Crystal & Symmetry & Functional & Remark & Result & lab value \\
\hline
intermetallic HfRh2Co & #123 & MACE-MPA-0 (machine-learned potential) & without LO-TO splitting & maximum zone-center phonon frequency (no LO-TO splitting) 185 cm⁻¹ & - \\
titanium platinum silicide (TiPtSi) & #216 & LAK & - & V/N 17.2 A^3/atom & - \\
magnesium mercury zinc oxide (MgHg2Zn2O5) & #160 & LDA & - & calculated energy band gap 0.00 eV & - \\
defect chalcopyrite MgGa2Se4 & - & RS-DDH & - & calculated energy band gap 3.08 eV & band gap 2.96 eV (defect chalcopyrite-like, tetragonal, powder, 300 K, UV-Vis-NIR diffuse reflectance) \\